Computed values

* NbMoTe4, sheet: PBE mean distance to the nearest neighbour 2.752 Å, height between the outermost atoms 3.815 Å, lattice constant a 3.591 Å, lattice constant b 6.208 Å, mean distance from the Nb site to its 6 nearest neighbours 2.800 Å
* tetragonal Mn-Fe-Sn compound Mn3Fe3Sn2 (space group P4mm): PBE volume 14.4 Å³/atom
* tetragonal rubidium lanthanum hafnium oxide RbLaHf2O6 (space group P4/mmm): MACE-MPA-0 (machine-learned potential) volume 14.2 Å³/atom
* Hf3TiS8, sheet, on the lattice of Hf3TiSe8: PBEsol calculated band gap 0.78 eV
* monoclinic scandium yttrium indium nitride Sc3YIn2N6 (space group C2/m): PET-OMAD-S (machine-learned potential) bulk modulus 185 GPa
* tetragonal barium titanium oxide Ba3TiO5 (space group I4/mcm), 16 GPa: PBEsol (remark: doubtful) hole mass (harmonic mean over directions) 1.118 m_e
* orthorhombic cadmium lead copper oxide CdPb2CuO4 (space group Pmm2), 6 GPa: r2SCAN+rVV10 net moment 0.12 μB/atom
* rhombohedral CSi7 (space group R3), under uniaxial strain of -0.5% in the [11-20] direction: GFN1-xTB (tight binding) volume 17.3 Å³/atom
* zinc-blende HgSe (space group F-43m), biaxial ε_∥ = +1.2%, (111) plane: r2SCAN volume 29.9 Å³/atom; vs expt.: unstrained HgSe (F-43m): volume = 27.98 Å³/atom (diffraction)
* orthorhombic titanium hafnium niobium carbide Ti2Hf3Nb2C7 (space group Imm2): r2SCAN volume 11.5 Å³/atom
* Pb2ZrTiO6 (space group Fm-3m): PBE (remark: doubtful: the cell is unstable against strain in DFT) bulk modulus 165 GPa; vs expt.: PbZr0.5Ti0.5O3 (alloy): bulk modulus = 76 GPa (ceramic, sample possibly porous)
* Ga3AlN4 (space group P3m1): PET-OMAD-S+D3(BJ) (machine-learned potential) shear modulus (Hill average) 103.5 GPa, Young's modulus (Hill average) 263.5 GPa, elastic constant C11 345.3 GPa, elastic constant C12 137.5 GPa, elastic constant C13 98.12 GPa, elastic constant C33 377.0 GPa
* monoclinic Ag-Cu-Pd-Sn compound Ag3CuPd2Sn2 (space group Pm): LDA calculated band gap 0.00 eV
* trigonal lithium copper nitride Li2CuN (space group P3m1): PBEsol volume 10.7 Å³/atom
* trigonal cesium platinum carbide Cs2PtC2 (space group P-3m1): PW91 (remark: doubtful) hole mass (harmonic mean over directions) 0.390 m_e
* tungsten telluride WTe2, two-dimensional (2D) nanosheet, biaxial strain ε_∥ = +1%: optB86b-vdW ionization energy 4.90 eV